Simulation summary

- NaZnAsO4 (sodium zinc arsenate) (I-4, #82): GGA-PBEsol (remark: without LO-TO splitting) highest optical phonon frequency at Γ 805 cm^-1
- CoNaF6 (R-3, #148), on the lattice of NaIrF6: r2SCAN meta-GGA (remark: without LO-TO splitting) highest optical phonon frequency at Γ 901 cm^-1
- Ir2CuGa (Fm-3m), on the lattice of Ir2CuAl: PET-OMat-S (machine-learned potential) (remark: without LO-TO splitting) highest optical phonon frequency at Γ 227 cm^-1
- Sn2HfO6 (R-3, #148), at 2 GPa: rVV10 (remark: without LO-TO splitting) highest optical phonon frequency at Γ 588 cm^-1
- Ta2GeC (P6_3/mmc, #194): PET-OMat-S (machine-learned potential) (remark: without LO-TO splitting) highest optical phonon frequency at Γ 630 cm^-1
- SbSeCl (C2/m), +3% biaxial strain in the (100) plane, other dimensions held: HSE06+D3 (remark: without LO-TO splitting) highest optical phonon frequency at Γ 242 cm^-1
- AlY2Mg (Fm-3m, #225): SG4 (remark: without LO-TO splitting) highest optical phonon frequency at Γ 240 cm^-1
- SnGeSiN4 (Imma, #74): GGA-PBEsol (remark: without LO-TO splitting) highest optical phonon frequency at Γ 817 cm^-1
- beta-Ga2O3 (C2/m), +2% biaxial strain in the (001) plane: r2SCAN meta-GGA (remark: without LO-TO splitting) highest optical phonon frequency at Γ 748 cm^-1 [experiment: unstrained Ga2O3 (monoclinic beta, C2/m): highest zone-centre phonon = 766.7 cm⁻¹ (single crystal, 300 K, Raman scattering)]
- Fe5Mo (C2/m, #12): PET-OMat-S (machine-learned potential) (remark: without LO-TO splitting) highest optical phonon frequency at Γ 295 cm^-1
- gamma′-Ni3Al (Pm-3m), +1.2% biaxial strain in the (110) plane: HISS (remark: without LO-TO splitting) highest optical phonon frequency at Γ 337 cm^-1
- AgScO2 (P6_3/mmc, #194), at 16 GPa: GGA-PBEsol (remark: without LO-TO splitting) highest optical phonon frequency at Γ 756 cm^-1
- Ru2LaSiAs (I4mm, #107), +1% biaxial strain in the (001) plane: PET-MAD-S 1.6 (machine-learned potential) (remark: without LO-TO splitting) highest optical phonon frequency at Γ 318 cm^-1
- NiV2 (Fmmm, #69): r2SCAN meta-GGA (remark: without LO-TO splitting) highest optical phonon frequency at Γ 296 cm^-1
- TiCu2Al (Fm-3m), +2% biaxial strain in the (110) plane, other dimensions held: r2SCAN meta-GGA (remark: without LO-TO splitting) highest optical phonon frequency at Γ 288 cm^-1
- Hg4SSe3 (Cm, #8): MACE-MPA-0 (machine-learned potential) (remark: without LO-TO splitting) highest optical phonon frequency at Γ 215 cm^-1